First-principles data

| Crystal | Space group | Case | Theory | Remark | Electron affinity [eV] | measured |
|---|---|---|---|---|---|---|
| (0001)-oriented rhombohedral bismuth surface | - | film thickness 3.9 Å | PBEsol | - | 4.22 | - |
| (110)-oriented double perovskite Ba2ZnMoO6 surface | - | film thickness 8.7 Å | WC | - | 3.74 | - |
| (11-20)-oriented GaAlN2 surface | P3m1 | film thickness 6.3 Å | PBE+D3 | - | 3.57 | - |
| (110)-oriented PbGe surface | F-43m | film thickness 4.6 Å | PBE | - | 4.00 | - |
| rubidium borohydride | - | thin (001)-oriented layer, ≈10-Å-thick layer, indices in the ordered crystal's lattice basis | HSE06 | - | 0.71 | - |
| Hf4ZrS10 | - | nanosheet | PBEsol | - | 5.23 | - |
| (100)-oriented KLiZnS2 surface | I-4m2 | film thickness 3.9 Å | PBE0@PBE | - | 1.55 | - |
| (11-20)-oriented YAlInN3 surface | P3m1 | film thickness 9.7 Å | PBE | - | 2.99 | - |
| Sc2Ge2S5 | P-3m1 | nanosheet, 2-layer slab | vdW-DF-cx | - | 4.92 | - |
| (11-20)-oriented InGaNAs surface | P3m1 | film thickness 7.4 Å | PBE | - | 4.38 | - |
| Pb5S4Te | C2/m | (100) surface, 12.4 Å film | LDA | - | 4.13 | - |
| (100)-oriented magnesium oxide surface | P42/mnm | film thickness 8.3 Å | AM05 | - | 2.06 | MgO (Fm-3m): electron affinity = 1 eV |
| BiSbSe2Te | R3m | sheet, 3 layers | TPSS | - | 4.76 | - |
| (100)-oriented HZO surface | P21 | film thickness 5.0 Å | PBEsol | - | 3.91 | - |
| (11-20)-oriented Cd3Zn2S3Se2 surface | R3m | film thickness 4.1 Å | LDA | - | 3.78 | - |
| (010)-oriented silica surface | Cc | film thickness 4.4 Å | LDA | - | 3.29 | SiO2 (amorphous): electron affinity = 0.9 eV (298 K) |
| (11-20)-oriented Al5P4As surface | R3m | film thickness 5.9 Å | PBE | - | 5.11 | - |
| Bi2S3 | R-3m | sheet, 2 layers | r²SCAN+rVV10 | - | 5.27 | - |
| (100)-oriented In2GaN3 surface | Cmc21 | film thickness 10.4 Å | LDA | - | 4.94 | - |
| (100)-oriented Ge2Si surface | Pmn21 | H-passivated thin film, t = 5.9 Å | rev-vdW-DF2 | - | 3.27 | - |
| (11-20)-oriented HgZnSe2 surface | P3m1 | film thickness 8.3 Å | revPBE | - | 4.20 | - |
| Al3N2As | Imm2 | (100) surface, 4.9 Å film | PBE+D3(BJ) | - | 4.10 | - |
| wurtzite AlP | P63mc | (11-20) surface, 9.7 Å film | PBEsol+D3(BJ) | - | 3.83 | - |
| In2GaAl2P5 | R3m | (11-20) surface, 8.0 Å film | PBEsol | - | 4.20 | - |
| (11-20)-oriented BAlAsSb surface | R3m | film thickness 5.8 Å | RPBE | - | 4.01 | - |
| (10-10)-oriented hexagonal gallium nitride surface | - | film thickness 5.5 Å | HSE06@PBE | - | 3.51 | electron affinity = 4.06 eV ((10-10) face, scanning tunnelling spectroscopy in vacuum) |
| (110)-oriented zinc-blende cadmium selenide surface | F-43m | film thickness 13.2 Å | HSE06@PBE | - | 4.44 | CdSe (P63mc): electron affinity = 4.95 eV (approximate value) |
| (110)-oriented c-boron phosphide surface | - | film thickness 20.9 Å | HSE06@PBE | - | 4.72 | - |
| (11-20)-oriented In4AlP3As2 surface | R3m | film thickness 8.3 Å | PBEsol | - | 3.99 | - |
| In3P2As | P3m1 | (11-20) surface, 10.5 Å film | PBEsol | - | 4.15 | - |
| (11-20)-oriented TlAlPAs surface | P3m1 | film thickness 12.3 Å | HSE06 | - | 4.04 | - |
| Al2SeS | P63mc | nanosheet, 2-layer slab | LDA | doubtful | 4.19 | - |